Computed values

AgGaTe2 (silver gallium telluride) (space group I4/mcm, #140) was studied in DFT-PBEsol, where its average DOS within approximately ±0.4 eV of the Fermi level equals 0.272 states/eV per atom. Within DFT-PBE, half-Heusler TiCoSb (space group F-43m, #216) is found to have a Voigt-Reuss-Hill Poisson ratio ν_VRH of 0.275, a longitudinal sound velocity v_l (polycrystalline) of 5.707 km s⁻¹, a transverse sound velocity v_t of the polycrystalline aggregate of 3.180 km s⁻¹ and a Debye temperature (elastic) of 409.7 K. In the lab, it shows a longitudinal speed of sound of 5.691 km/s (half-Heusler, ceramic), a transverse speed of sound of 3.23 km/s (half-Heusler, ceramic) and a Debye temperature of 416 K (polycrystal, from elastic constants, from speeds of sound). Within rVV10, GeSb2S4 (space group R3m, #160) (+1% uniaxial strain along [0001]) (remark: doubtful: the gap is so narrow that the bands may be inverted) is found to have a direction-averaged hole mass m_h (harmonic mean) of 0.423 m_0. Within r2SCAN+rVV10, NaCuTaNbO6 (space group R3) is found to have a m_e* of 0.96 m_0.